Simulation summary

Sr2PbO4 (strontium lead oxide) (Cmce, orthorhombic), in the unit cell of Sr2SnO4
functional: r²SCAN
highest zone-center phonon frequency of the computed cell: 767.6 cm⁻¹

B1 P2 Ru3 Sc3 (P-62m, hexagonal)
functional: r²SCAN
ΔH_f: -1.16 eV per atom

cubic Cs2HfBr6, initial space group: Fm-3m
functional: r²SCAN
average volume per atom: 36.7 Å³ per atom

Au1 Cu1 Ge2 La2 Zn4 (Amm2, orthorhombic)
functional: r2SCAN+D3(BJ)
average volume per atom: 19.1 Å³ per atom

Mn2Co3Tl (Cmmm)
functional: HSE06
remark: doubtful: it relaxed to a cell whose proportions differ from the given one's by over 8%; without LO-TO splitting
top zone-centre optical mode: 233 cm⁻¹

Ba2LaTaO6 (barium lanthanum tantalum oxide) (R-3, rhombohedral), -1% equibiaxial strain in (0001)
functional: r²SCAN
average volume per atom: 16.1 Å³ per atom

fcc Pd, -1.6% equibiaxial strain in (110)
functional: mBEEF
DOS within ~0.2 eV of E_F: 1.942 states/eV per atom
average Fermi velocity: 3.179 10⁵ m/s
Drude ħω_p (rms average over x, y and z): 7.657 eV
orientationally averaged ρλ figure of merit: 4.284 10⁻¹⁶ Ω m²
ΔE vs. the undeformed cell: 3.759 meV/atom
average in-plane normal stress (+ tensile, − compressive): -2.918 GPa
expt.: unstrained Pd (Fm-3m): plasma energy = 5.46 eV (Drude fit by eye to infrared optical constants)

fluorite-type PtAl2, -3.6% uniaxial deformation along [001], cell otherwise fixed
functional: LAK
DOS within ~0.2 eV of E_F: 0.369 states/eV per atom
average Fermi velocity: 10.38 10⁵ m/s
ΔE vs. the undeformed cell: 13.70 meV/atom
applied uniaxial stress (σ > 0 for tension): -7.261 GPa

intermetallic La2AgIn3 (Cm, monoclinic)
functional: SevenNet-l3i5 (machine-learned potential)
remark: without LO-TO splitting
top zone-centre optical mode: 121 cm⁻¹

Y4NbV3Si4 (yttrium niobium vanadium silicide) (I-42m, tetragonal)
functional: SevenNet-l3i5 (machine-learned potential)
G_H: 31.66 GPa
VRH Young's modulus: 84.38 GPa
stiffness matrix element C11: 156.7 GPa
stiffness matrix element C12: 34.50 GPa
stiffness matrix element C13: 61.11 GPa
stiffness matrix element C33: 130.1 GPa

Bi2O2Te (I4/mmm), +1.6% biaxial strain in the (001) plane
functional: HSE06
average volume per atom: 20.5 Å³ per atom

CaAg2S2 (I41/amd)
functional: PET-OMAD-S (machine-learned potential)
stiffness matrix element C44: 13.30 GPa
Poisson's ratio (Hill): 0.335
v_L (polycrystal): 3.780 km/s
transverse sound velocity v_t of the polycrystalline aggregate: 1.883 km/s
elastic Debye temperature θ_D: 229.4 K

intermetallic AuInAg2 (P4/mmm, tetragonal)
functional: LDA
DOS within ~0.2 eV of E_F: 0.274 states/eV per atom

HfZrAg (P4/nmm)
functional: optB88-vdW
average volume per atom: 20.7 Å³ per atom

Pb2SnZnS4 (lead tin zinc sulfide) (Pm, monoclinic)
functional: r²SCAN
electron effective mass m*: 0.52 mₑ

Al2InGa2As5 (aluminum indium gallium arsenide) (Cm, monoclinic)
functional: PET-OMAD-S+D3(BJ) (machine-learned potential)
wavenumber of the lowest-lying optical phonon at the Brillouin zone centre (negative if imaginary): 45.42 cm⁻¹

Al1 As1 Ga1 N1 (R3m, rhombohedral)
functional: BEEF-vdW
DOS within ~0.2 eV of E_F: 0.127 states/eV per atom

As3 Co4 La2 Sb1 (Amm2, orthorhombic)
functional: PBEsol+SOC
DOS within ~0.4 eV of E_F: 0.747 states/eV per atom
maximum local spin moment: 0.822 μ_B
highest atom-resolved orbital moment m_L in absolute value: 0.063 μ_B

intermetallic Pd2AuZn3 (P4/mmm, tetragonal), +1.5% equibiaxial strain in (001)
functional: vdW-DF3-opt1
DOS within ~0.2 eV of E_F: 0.311 states/eV per atom
ΔE vs. the undeformed cell: 1.375 meV/atom
average in-plane normal stress (+ tensile, − compressive): 0.890 GPa

BaMgTl2Cl6 (barium magnesium thallium chloride) (R-3, rhombohedral)
functional: GAM
wavenumber of the lowest-lying optical phonon at the Brillouin zone centre (negative if imaginary): 30.43 cm⁻¹
relative permittivity ε_r (electronic contribution, averaged over directions): 3.075
n_∞ (orientational average): 1.754
n_e − n_o: -0.038

Hg3ZnSe2Te2 (R3m)
functional: Stillinger-Weber (force field)
average volume per atom: 29.5 Å³ per atom

TlSnI3 (thallium tin iodide) (R-3, rhombohedral)
functional: LDA
ΔH_f: -0.81 eV per atom

O1 Rb6 Te2 (P-3m1, trigonal)
functional: HSE06
remark: doubtful: it includes the strain energy of another functional's geometry
ΔH_f: -1.05 eV per atom

intermetallic CoGa2 (P4/mmm, tetragonal)
functional: LDA
ΔH_f: -0.35 eV per atom

Se2 Te1 (C2/m, monoclinic)
functional: HSE06+D3(BJ)
remark: doubtful: it relaxed to a cell whose proportions differ from the given one's by over 8%
computed energy gap: 0.52 eV

TiSi (titanium silicide) (P63/mmc, hexagonal)
functional: r²SCAN
wavenumber of the lowest-lying optical phonon at the Brillouin zone centre (negative if imaginary): 178.3 cm⁻¹

C54 TiSi2, +1% equibiaxial strain in (010)
functional: r²SCAN
average volume per atom: 14.2 Å³ per atom
expt.: unstrained TiSi2 (Fddd): volume = 14.14 Å³/atom (diffraction)

CdO (cadmium oxide) (P42/mnm, tetragonal)
functional: r²SCAN
average volume per atom: 17.2 Å³ per atom
expt.: CdO (Fm-3m): volume = 12.94 Å³/atom (diffraction)

Ag1 I2 O6 Rb1 (Pm, monoclinic)
functional: DD-RSH-CAM
computed minimum direct band gap: 4.454 eV

PuCl3 (P63/m), +4.5% biaxial strain in the (0001) plane
functional: r²SCAN
remark: doubtful
DOS within ~0.2 eV of E_F: 1.249 states/eV per atom
spin polarisation of the electronic states near the Fermi level: 100 %

H1 La1 O1 (F-43m, cubic)
functional: GGA-PBEsol
ΔH_f: -2.27 eV per atom

AgNO3 (R-3c)
functional: GGA-PBEsol
wavenumber of the lowest-lying optical phonon at the Brillouin zone centre (negative if imaginary): 20.40 cm⁻¹